Computed values

mBJ gives rhombohedral HfCdZnGeO$_{6}$ [R3, #146] (under biaxial strain of +0.75% in the (0001) plane) a calculated lowest direct bandgap of 4.238 eV.
HSE03 gives cubic boron arsenide a calculated E$_{g}$ of 1.69 eV. Experimentally, it has a band gap of 1.82 eV (zincblende).
AM05 gives tetragonal SnSrN$_{2}$ [P4/nmm, #129] a calculated lowest direct bandgap of 0.699 eV.
LDA predicts that orthorhombic WTeO$_{3}$Se$_{3}$ [Cmm2, #35] (under 4 GPa) has a density of states within about 0.2 eV of the Fermi energy of 0.511 states/eV per atom.
LDA predicts that ZnIn2P2Cl2 [R3m] has a density of states within about 0.4 eV of the Fermi energy of 0.283 states/eV per atom.
PBEsol predicts that tetragonal titanium dioxide (TiO$_{2}$) [I4$_{1}$/amd, #141] (cell parameters taken from HfO$_{2}$) has a hole eff. mass (directional harmonic avg.) of 1.062 m_e. Experimentally, unstrained TiO2 (anatase, I41/amd) has a hole mass of 0.8 m_e (298 K).
PET-MAD-S 1.6 (machine-learned potential) gives tetragonal mercury indium selenide (HgIn$_{2}$Se$_{4}$) [I$\bar{4}$, #82] (under biaxial strain of +0.75% in the (001) plane) (remark: without LO-TO splitting) a maximum zone-center phonon frequency (no LO-TO splitting) of 211 cm^-1.
PBEsol gives monoclinic WTiN [Cm, #8] a density of states within about 0.2 eV of the Fermi energy of 0.369 states/eV per atom.
GLLB-SC gives GaPSe4 [I-4] an electron effective mass of 0.80 m_e.
r2SCAN gives monoclinic Al$_{4}$Ru$_{3}$ [Cm, #8] (cell parameters taken from Co$_{3}$Al$_{4}$) a density of states within about 0.2 eV of the Fermi energy of 0.475 states/eV per atom.
GFN1-xTB (tight binding) predicts that rhombohedral WSSe [R3m, #160] (remark: doubtful: it relaxed to a cell whose proportions differ from the given one's by over 8%) has a mean atomic volume of 17.7 Å^3/atom.
PBEsol predicts that tetragonal VCaBaO$_{4}$ [I4mm, #107] (under biaxial strain of -3% in the (100) plane) has a magnetic moment per atom of 0.11 Bohr magnetons per atom.
PBE gives TbNi₈Si₃ [C2/c] a ΔH$_{f}$ of -0.57 eV/atom.
GW (G0W0 from PBE) predicts that cubic NaK$_{2}$AsCl$_{6}$ [Fm$\bar{3}$m, #225] (under 2 GPa) has a calculated E$_{g}$ of 4.89 eV.
HSE06@PBE gives rhombohedral K₄ZnP₂ [#166] (-0.5% biaxial strain parallel to (0001)) a calculated lowest direct bandgap of 1.661 eV.
BLYP predicts that a nanosheet of germanium (Ge) has a min. optical phonon freq. at Γ (imag. as negative) of -140.6 cm^-1.
PBEsol predicts that a nanosheet of Hf$_{4}$P$_{2}$Se$_{3}$SCl$_{2}$ (remark: doubtful) has a VBM depth below vacuum of 5.32 eV.
PBE gives hexagonal iron palladium (FePd) [P6$_{3}$/mmc, #194] (under biaxial strain of -2% in the (0001) plane) a density of states within about 0.2 eV of the Fermi energy of 0.702 states/eV per atom, a Fermi-surface average of v$_{F}$ of 4.253 10⁵ m/s, a spin polarisation near the Fermi level of -60.38 % and a largest atomic spin magnetic moment of 2.934 μ_B. Experiment gives unstrained FePd (P4/mmm) an ordered moment of 3.01 μB (powder, for Fe, neutron diffraction at room temperature).
r2SCAN predicts that a nanosheet of ordered Hf$_{0.5}$Zr$_{0.5}$Se$_{2}$ (in-plane ε$_{xx}$ = ε$_{yy}$ = +3%) has a CBM depth below vacuum of 5.03 eV.
LDA gives delafossite AgAlO2 [R-3m] a K$_{0}$ of 188 GPa.
PBEsol predicts that Au4CuIn2Sn [Pmm2] (remark: doubtful: the k-mesh, or the interpolation on it, may be too coarse) has a density of states within about 0.2 eV of the Fermi energy of 0.340 states/eV per atom.
PBE predicts that trigonal MgBa$_{2}$Cl$_{6}$ [P$\bar{3}$m1, #164] has a calculated lowest direct bandgap of 4.271 eV.
PET-OMAD-S (machine-learned potential) predicts that Ruddlesden-Popper strontium orthotitanate [I4/mmm, #139] has a mean atomic volume of 13.4 Å^3/atom. Experimentally, it has a volume of 13.58 Å³/atom (diffraction).
PBE gives monoclinic ordered Ga$_{0.5}$Al$_{0.5}$NO$_{4}$ [C2, #5] (under biaxial strain of +0.8% in the (001) plane) a calculated E$_{g}$ of 4.17 eV.
PBE predicts that orthorhombic Ag$_{2}$Sr [Imma, #74] (under biaxial strain of +3% in the (001) plane) has an a of 4.994 Å, a b-axis length of 8.004 Å, a cell parameter along the c axis of 8.161 Å, a density ρ of 6.177 g/cc, an avg. NN distance r$_{NN}$ of 3.022 Å and a minimum distance from Sr to its nearest neighbors of 3.396 Å. When Ag2Sr (Imma) is measured, a = 4.817, b = 7.71, c = 8.263 Å (diffraction, on the paper's own axes).
PBE gives LiCaAgAl [F-43m] a min. optical phonon freq. at Γ (imag. as negative) of 110.2 cm^-1.
PBE predicts that PbZnSSe [P3m1] (remark: without LO-TO splitting) has a maximum zone-center phonon frequency (no LO-TO splitting) of 278 cm^-1.
HSE06 gives rock-salt calcium oxide [Fm$\bar{3}$m, #225] a calculated lowest direct bandgap of 5.762 eV. Experimentally, CaO (Fm-3m) has a smallest direct gap of 6.88 eV (NaCl structure, 2 K, at X).
r2SCAN predicts that monoclinic ordered Sn$_{0.5}$Ge$_{1.5}$SiN$_{4}$ [Pm, #6] has a mean atomic volume of 12.3 Å^3/atom.
HSE06@PBE gives ferroelectric lithium niobate a calculated E$_{g}$ of 5.46 eV. When LiNbO3 (R3c) is measured, the band gap is 4.0 eV (approximate).
PBE predicts that monoclinic Hf$_{3}$Si$_{3}$N$_{8}$ [Pm, #6] has an electron effective mass of 0.53 m_e.
HSE06 gives monoclinic InAuCl$_{4}$ [C2/m, #12] a calculated lowest direct bandgap of 2.187 eV.